With r²SCAN on r²SCAN+rVV10 geometries, we obtain for a surface Ru atom (bonded to H, O and 9 Ru; 1.1 Å below the adsorbate-free surface's top heavy atom) beside the adsorbed product of the step NH3 → NH2* + H* (NH3 dissociates at a bond to H) on Ru(0001) with a quarter monolayer of atomic oxygen adsorbed at hcp hollows in a (2×2) arrangement (surface coverage 0.99 nm⁻²) (remark: the product may have lower forms) an initial-state Bader charge of Ru (no core hole) of 0.28 e and a Bader charge on core-ionised Ru, counting the hole's positive charge of -0.04 e.

Calculations on the dipolar dissociation (DD) channel e⁻ + WCl₂(OH) → [OH]⁻ + [WCl₂]⁺ + e⁻ (gas phase) with B2GP-PLYP-D3(BJ)//ωB97X-D3(BJ) (remark: not checked against measurements) yield an Eth (thermochemical, 0 K) of 11.08 eV.

Calculations on L12 Ir₃Ta [Pm-3m, cubic] with GGA-PBEsol yield an a-axis length of 3.883 Å. Measurements on Ir3Ta (Pm-3m) find a = 3.886 Å (diffraction).

Calculations on a defect pair of the O self-interstitial and the O self-interstitial (Oᵢ–Oᵢ) in bixbyite In₂O₃ (lowest formation energy configuration for each q) with HSEsol (remark: not checked against measurements) yield a P_min (q = -2, EF at VBM), lowest principal value of the elastic dipole tensor Pij (P > 0 for expansion) of 17.1 eV, an intermediate principal value of the force dipole tensor (elastic dipole, positive for dilation of the crystal) in the -2 charge state, EF at the valence band top of 20.2 eV and a maximum eigenvalue of the elastic dipole tensor Pij for q = -2 and EF = E_VBM (positive = expansive) of 21.5 eV.

With ωB97X-D3(BJ), we obtain for gaseous Te(SiH3)Cl⁺ (doublet, cation of: chloro(silyl)tellurium) a zero-point energy of 0.721 eV, a smallest harmonic wavenumber of 84 cm-1 and a highest harmonic frequency of 2333 cm-1.

With CCSD(T)//ωB97X-D3(BJ), we obtain for the GeH₂⁺ (weakly bound cluster of fragments) + SiH₃ + 2e⁻ product channel of electron collisions with GeH₂(SiH₃) in the gas phase (remark: not checked against measurements) an Eth (thermochemical, 0 K) of 10.95 eV.

With r²SCAN, we obtain for one impact of a neutral 48 eV Ar atom on graphite cut parallel to the (0001) plane (incident along the normal, aimed at a point 0.1 Å from the middle of the widest gap between the top atoms, on a line that passes 1.32 Å from C at the top and 1.36 Å from C at the top, slab at 0 K, at the moment of the greatest force on the projectile) (remark: not checked against measurements; one trajectory, not a mean) a potential energy referenced to the undisturbed surface and a distant projectile of 22.14 eV.

With GGA-PBEsol, we obtain for interstitial B (Bᵢ) in C-type Sc₂O₃ (in the most stable geometry along its diffusion pathway) (remark: a rival form or path lies close; not checked against measurements) a P_min (q = +3, EF at VBM), lowest principal value of the elastic dipole tensor Pij (P > 0 for expansion) of 9.8 eV, an intermediate principal value of the force dipole tensor (elastic dipole, positive for dilation of the crystal) in the +3 charge state, EF at the valence band top of 13.6 eV and a maximum eigenvalue of the elastic dipole tensor Pij for q = +3 and EF = E_VBM (positive = expansive) of 15.9 eV.